Computed values

Compound & Space group & System & Method & Remark & Result & experimental value \\
\hline
rock-salt uranium antimonide & - & - & DFT-PBEsol & - & ΔE_f 0.02 eV per atom & formation enthalpy = -138.1 kJ/mol (298.15 K, National Bureau of Standards selected thermochemical value) \\
Ba2PbZr3O9 & C2, monoclinic & - & DFT (LDA) & - & conduction-band effective mass 0.61 m_0 & - \\
KRbU2O6 & Fm-3m & +3% uniaxial strain along [111], other dimensions held & hybrid DFT (HSE06) & doubtful: the result may have an error that comes from the set-up or the analysis & photon energy at which the absorption coefficient reaches 10 μm⁻¹ 5.935 eV; spectral reflectance at 589 nm 11.19 %; index of refraction n for 589 nm light 2.006; imaginary refractive index (589 nm) 0.000; index of refraction n for 193 nm light 2.815; imaginary refractive index (193 nm) 0.593 & - \\
Ca2CoPdZn & Imm2 & - & optPBE-vdW & - & net spin moment 0.00 Bohr magnetons per atom & - \\
ordered Pt3Al0.5In0.5 & P4/mmm, tetragonal & P4/mmm order with 67% unlike pairs & DFT (r2SCAN) & - & electronic density of states near the Fermi level (within about 0.4 eV) 0.619 states/eV per atom; total-energy difference E − E(ordered Fm-3m) -12.75 meV atom⁻¹ & - \\
K2BaPb2Te4 & C2/m, monoclinic & - & AM05 & - & calculated direct band gap 0.702 eV & - \\
Mn3Co3Pt2Ni2 & P4mm, tetragonal & - & hybrid DFT (HSE06) & doubtful: the cell isn't fully relaxed & volume per atom 13.5 Å³ per atom & - \\
Sr3Ru2O7 & I4/mmm & -0.8% biaxial strain in the (001) plane & DFT (r2SCAN) & - & unit cell dimension a 3.913 Å; length of lattice vector c 20.44 Å; calculated density 6.122 g/cm3; average nearest-neighbour interatomic distance 2.118 Å; shortest O–neighbor distance in the first coordination shell 1.957 Å; first-shell O bond distance (max.) 2.005 Å & unstrained Sr3Ru2O7 (I4/mmm): a = 3.887, c = 20.732 Å (295 K, powder X-ray diffraction) \\